Simulation summary

As measured, BiSCl (Pnma) has a = 7.751, b = 3.995, c = 9.992 Å (diffraction, on the paper's own axes).
Task: estimate the optB88-vdW result for demicheleite-(Cl) (BiSCl).
Answer: lattice constant a 7.862 Å, lattice constant b 4.022 Å and lattice constant c 9.952 Å

In the lab, Ti2O3 (R-3c) shows a = 5.16, c = 13.57 Å.
Task: estimate the BEEF-vdW result for corundum-type Ti₂O₃.
Answer: lattice constant a 5.128 Å and lattice constant c 13.977 Å

Experiment gives BeO (P63mc) a bulk modulus of 222.83 GPa (wurtzite, 298 K, isothermal, Hill average of single-crystal elastic constants, ultrasonic pulse).
Q: What does r2SCAN give for wurtzite BeO in P63mc?
A: The bulk modulus is 220 GPa.

Measurements on CaMgSi2O6 (C2/c) find a bulk modulus of 116.4 GPa (ultrasonic interferometry).
Q: What does PBE+D3, Reuss's bound, as under hydrostatic pressure give for clinopyroxene CaMgSi₂O₆?
A: The bulk modulus is 107 GPa.

Experiment gives FeS2 (Pa-3) a C44 of 109.4 GPa (cubic, single crystal).
Q: What does PBE0 give for cubic FeS₂?
A: The elastic constant C33 is 367 GPa, the elastic constant C44 is 120 GPa and the elastic constant C66 is 120 GPa.

Measurements on Cs2AgInCl6 (Fm-3m) find a = 10.481 Å (cubic double perovskite (elpasolite), powder XRD).
Task: estimate the revPBE result for Cs2AgInCl6 double perovskite in Fm-3m.
Answer: lattice constant a 10.908 Å

In experiments on Er3Al5O12 (Ia-3d), a = 11.962 Å (garnet).
Task: estimate the PBE0 result for erbium aluminum garnet (Er₃Al₅O₁₂).
Answer: lattice constant a 11.931 Å

In the lab, SbSI (Pnma) shows a volume of 29.49 Å³/atom (diffraction).
Task: estimate the OFR2 result for paraelectric SbSI.
Answer: volume 30 Å³ per atom

In experiments on La2O3 (P-3m1), the bulk modulus is 113 GPa (powder, high-pressure equation of state).
Task: estimate the LDA result for hexagonal La₂O₃ in P3̄m1.
Answer: bulk modulus 132 GPa

Experiment gives TiNiSb (F-43m) a volume of 16.92 Å³/atom (diffraction).
Q: What does AM05 give for TiNiSb in F4̄3m?
A: The volume is 17 Å³ per atom.

Task: estimate the G0W0@PBE result for Ga₂SnGeS₆ in Fdd2 (on the r2SCAN+rVV10 structure).
Answer: theoretical least direct gap 2.37 eV

Task: estimate the vdW-DF2 result for Al2SiO4(OH)2 in Pnma.
Answer: lattice constant a 9.134 Å, lattice constant b 8.729 Å and lattice constant c 4.761 Å

Measurements on FePt3 (Pm-3m) find a = 3.866 Å (isoferroplatinum).
Task: estimate the revPBE result for L12 FePt3 in Pm-3m.
Answer: lattice constant a 3.924 Å

In the lab, NiO (Fm-3m) shows an ordered moment of 1.77 μB (rocksalt (cubic), antiferromagnetic, for Ni).
Task: estimate the PBE+D3 result for rock-salt NiO (remark: D3 may have made this false).
Answer: spin moment of Ni 1.36 μB

Experiment gives CsI (Pm-3m) a band gap of 6.4 eV (B2 (CsCl type), at zero pressure).
Q: What does G0W0@r2SCAN give for B2 CsI (on the r2SCAN+rVV10 structure)?
A: The theoretical least direct gap is 6.46 eV.

Task: estimate the r2SCAN result for orthorhombic LaGaO₃ in Pnma.
Answer: formation energy -3.0 eV per atom

When CaTaO2N (perovskite, Pnma) is measured, the band gap is 2.4 eV.
Task: estimate the HISS result for CaTaO2N in Pmc21 (on the r2SCAN structure).
Answer: theoretical least direct gap 3.25 eV

In the lab, YAlO3 (P63/mmc) shows a = 3.68, c = 10.52 Å ((1,0)-type).
Task: estimate the LAK result for hexagonal YAlO₃.
Answer: lattice constant a 3.477 Å and lattice constant c 11.443 Å

Task: estimate the r2SCAN+rVV10 result for chalcopyrite LiInTe2 in I-42d.
Answer: cohesive energy 3.07 eV per atom

Q: What does BEEF-vdW give for pseudo-hollandite TlCr₅Se₈?
A: The magnetic moment is 1.1 μB per atom.

When Fe2TiO4 (ulvöspinel, Fd-3m) is measured, the formation enthalpy is -1493.8 kJ/mol (298.15 K).
Task: estimate the vdW-DF3-opt2 result for Fe2TiO4 in Imma.
Answer: formation energy -2.0 eV per atom

Task: estimate the G0W0@r2SCAN+U result for ferberite (FeWO₄) (on the r2SCAN+U structure).
Answer: theoretical least direct gap 1.69 eV

When CoSi (P213) is measured, the formation enthalpy is -24 kcal/mol, or -0.52 eV/atom (FeSi type).
Q: What does optB86b-vdW give for B20 CoSi in P2₁3?
A: The formation energy is -0.6 eV per atom.

Experimentally, NaAsSe2 (Pbca) has a = 5.83, b = 24.27, c = 11.82 Å (diffraction, on the paper's own axes).
Task: estimate the RPBE result for δ-NaAsSe₂.
Answer: lattice constant a 6.064 Å, lattice constant b 26.311 Å and lattice constant c 12.569 Å